ordered Mg0.5Cd0.5S (R3m, no. 160) (-0.5% [0001] uniaxial strain) was studied in r2SCAN meta-GGA, where its lattice parameter a equals 4.086 Å, its lattice constant c equals 19.87 Å, its volumetric mass density equals 3.483 g/cm^3, its nearest-neighbor distance averaged over all atoms equals 2.468 Å, its shortest Mg nearest-neighbour distance equals 2.437 Å and its maximum first-shell bond length around magnesium equals 2.469 Å.

Within HSE06 hybrid DFT, BaSrBi2O2S3 (Cm, no. 8) is found to have an average distance from the S site to its first coordination shell of 3.072 Å.

Pb4SnTe5 (I4/mmm, no. 139) was studied in DFT (PBEsol), where its average electron effective mass equals 0.12 m_e.

Within EAM (force field), L12 TiPd3 (Pm-3m) (remark: without LO-TO splitting) is found to have a highest Γ-point phonon frequency of 249 cm⁻¹.

Within DFT (PBEsol), Hf2WAl3 (R-3m) (+3% uniaxial strain along [0001]) (remark: without LO-TO splitting) is found to have a highest Γ-point phonon frequency of 500 cm⁻¹.

Within DFT (PBEsol), Sr4AsBiO (I4mm, no. 107) (remark: doubtful) is found to have a static dielectric constant κ of 22.2.

TiNb2Si2C5 (P3m1, no. 156) was studied in DFT (PBEsol), where its electronic density of states near the Fermi level (within about 0.2 eV) equals 0.373 states/eV per atom, its polycrystalline shear modulus in the Voigt-Reuss-Hill approximation equals 73.17 GPa, its Young's modulus (Voigt–Reuss–Hill average) equals 195.7 GPa, its C11 equals 343.2 GPa, its C12 equals 114.9 GPa and its C13 equals 127.2 GPa.

MgTi5Al2 (Cmmm, no. 65) was studied in EAM (force field), where its transverse sound velocity vt of the polycrystalline aggregate equals 2.344 km s⁻¹ and its Debye characteristic temperature from elastic data equals 298.1 K.

Within r2SCAN meta-GGA, In6BiPt3 (Cm) (remark: doubtful: the cell and its end members may not have kept one structure) is found to have an E_mix (ref. In3Bi2 and In3Pt2, both P-3m1) of 76.25 meV atom⁻¹.

ZrW2S5Se (Cm) was studied in rVV10 (remark: without LO-TO splitting), where its highest Γ-point phonon frequency equals 405 cm⁻¹.

Within PET-OMAD-S (machine-learned potential), CsRbCa2AsSb (P4mm, no. 99) is found to have a lowest Γ-point phonon frequency excluding acoustic modes (imaginary reported as negative) of 41.58 cm⁻¹.

Within PET-OMAD-S (machine-learned potential), CaCuO2 (P4/mmm, no. 123) is found to have a lowest Γ-point phonon frequency excluding acoustic modes (imaginary reported as negative) of 131.6 cm⁻¹.

NaLi2BiI6 (R3, no. 146) was studied in PET-OMat-S (machine-learned potential), where its lowest Γ-point phonon frequency excluding acoustic modes (imaginary reported as negative) equals 34.39 cm⁻¹.

Within r2SCAN+D3(BJ)-ATM, Cu3Au-type NbIr3 is found to have a volume per atom of 14.7 Å3/atom. When NbIr3 (Pm-3m) is measured, the volume is 14.75 Å³/atom (diffraction).

copper germanium selenide (Cu2GeSe3) (Cmc21, no. 36) was studied in DFT-LDA, where its volume per atom equals 20.7 Å3/atom. In the lab, Cu2GeSe3 (Cc) shows a volume of 21.48 Å³/atom (293 K, diffraction).

sodium metagallate (NaGaO2) (R-3m, no. 166) ((0001) in-plane biaxial strain of +3%) was studied in DFT-LDA, where its strain energy equals 19.81 meV atom⁻¹ and its mean biaxial stress (tension positive) equals 10.21 GPa.

BiBr3 (C2/m) was studied in rVV10, where its lowest Γ-point phonon frequency excluding acoustic modes (imaginary reported as negative) equals 33.32 cm⁻¹.

Within DD-PBE0, ZnB2SiO6 (R-3, no. 148) is found to have a theoretical Eg^dir of 8.680 eV.

CaDyIr2Al (C2) was studied in r2SCAN meta-GGA, where its electronic density of states near the Fermi level (within about 0.4 eV) equals 0.672 states/eV per atom, its electron spin polarization in an energy window around EF equals -31.96 % and its highest spin moment of any atom equals 4.889 μB.

Cs2CdSe2 (Ibam, no. 72) was studied in r2SCAN meta-GGA, where its formation energy per atom equals -1.23 eV/atom.

Within HSE06 hybrid DFT, VWPt2 (Cmmm, no. 65) is found to have a compression modulus of 302 GPa.

Within rVV10, W2OF8 (C2/m, no. 12) is found to have a formation energy per atom of -2.56 eV/atom.

Within DFT (PBEsol), ScMoN3 (Pmc21, no. 26) is found to have an average electron effective mass of 0.64 m_e.

Within r2SCAN meta-GGA, AlInSbBi (Pmm2) (-0.8% biaxial strain in the (010) plane) is found to have a lowest Γ-point phonon frequency excluding acoustic modes (imaginary reported as negative) of 39.89 cm⁻¹.